crystal  space group  theory  remark  volume [Å³/atom]  experiment
NiTe  #87  PET-OMat-S (machine-learned potential)  -  20.3  NiTe (P63/mmc): volume 18.45 Å³/atom (diffraction)
MnPt2Cu6  C2/m  PET-OMat-S (machine-learned potential)  not the ground state  12.9  -
Zr3TiAs4  P3m1  MACE-MPA-0 (machine-learned potential)  -  19.8  -
Y₃CBi  #127  DFT (r2SCAN)  -  23.7  -
Pd₂Cs₄TeSe₃  #6  hybrid DFT (HSE06)  -  34.6  -
Cd₄Mg₂S₄TeSe  #8  hybrid DFT (HSE06)  -  26.7  -
Zn₃AuCa  #63  DFT (PBEsol)  -  18.7  -
InSb₃Se₂Te₄  #6  r²SCAN+D3(BJ)  -  30.5  -
In₆CN₂  #2  DFT (r2SCAN)  -  17.3  -
In₃Pt₂PdTi₃  #174  DFT (PBEsol)  -  17.2  -
Nb₂Ta₂C₅  #8  DFT (PBEsol)  -  11.8  -
BaCa3Mg4P4H4  I4mm  PET-OMat-S (machine-learned potential)  -  18.8  -